When the (10-10) surface plane of w-BN [No. 186] (slab thickness = 11.0 Å) is calculated with r²SCAN, the IP is 6.65 eV.
We ran GGA-PBEsol on FeTi2S2Se2 [No. 12] and found that its density of states within about 0.2 eV of the Fermi energy is 0.557 states/eV per atom.
When a C atom occupying a N lattice site (CN) (next to 3 Cr and 3 W) in W2MoCrN4 [No. 8] (substitution level 1/12) is calculated with GGA-PBEsol, the density of states within about 0.4 eV of the Fermi energy is 0.571 states/eV per atom, the spin polarization near E_F is 7.82 % and the maximum spin magnetic moment on a single atom is 0.659 Bohr magnetons.
We ran MACE-MPA-0+D3(BJ) (machine-learned potential) on SeS5 [No. 1] (remark: doubtful: it relaxed to a cell whose proportions differ from the given one's by over 8%) and found that its compression modulus is 12 GPa.
We ran PBE+D3(BJ) on a two-dimensional structure of Hf2ZrS6 [No. 12] (1 ML) and found that its heat of formation is -1.59 eV atom⁻¹.
We ran PBE+D3(BJ) on a Cd atom occupying a Ga lattice site (CdGa) (site 4 of 4) in ordered GaSe0.5S0.5 [No. 156] (substitution level 1/16) and found that its substitutional energy is 1.08 eV.
When the (001) surface of diamond cubic Si [Fd-3m] (21.7 Å film, hydrogen-capped) is calculated with GGA-PBE (remark: doubtful: it includes the strain energy of another functional's geometry), the surface energy γ relative to the bulk crystal and gas-phase H2 is 0.419 J m⁻².
We ran LDA on the (11-20) surface plane of ScTlS2 [No. 194] (slab thickness = 9.5 Å) (remark: doubtful: it includes the strain energy of another functional's geometry) and found that its specific surface energy is 0.76 J m⁻².
As measured, VP (P63/mmc) has a volume of 13.62 Å³/atom (diffraction). When NiAs-type VP is calculated with r²SCAN, the average volume per atom is 13.3 Å^3/atom.
When a two-dimensional structure of InB2N3 is calculated with LDA, the unit-cell parameter a is 4.839 Å and the z_max − z_min of the atomic positions is 0.000 Å.
In the lab, MgO (periclase, Fm-3m) shows a formation enthalpy of -601.24 kJ/mol, or -3.1157 eV/atom (298.15 K). When h-MgO is calculated with rSCAN (remark: doubtful: it includes the strain energy of another functional's geometry), the heat of formation is -2.99 eV atom⁻¹.
We ran rSCAN on VCr2O6 [P42/mnm] and found that its maximum spin magnetic moment on a single atom is 2.395 Bohr magnetons.
When MnAsPO6 [P312] is calculated with GGA-PBEsol (remark: doubtful), the orientationally averaged effective hole mass (harmonic average) is 1.258 m0.
When the (110) surface plane of chalcopyrite CdGeAs2 (slab thickness = 16.8 Å) is calculated with PW91, the E_vac − E_CBM is 4.31 eV.
We ran r²SCAN on Al substituting for Hg (site 1 of 2) in MgHg4Te5 [F222] (1 in 12) (remark: doubtful: it includes the strain energy of another functional's geometry) and found that its substitutional energy is -0.16 eV.
In experiments on Ge (Fd-3m), the bulk modulus is 75.8 GPa. When diamond-cubic Ge [Fd-3m] is calculated with LDA, the compression modulus is 72 GPa.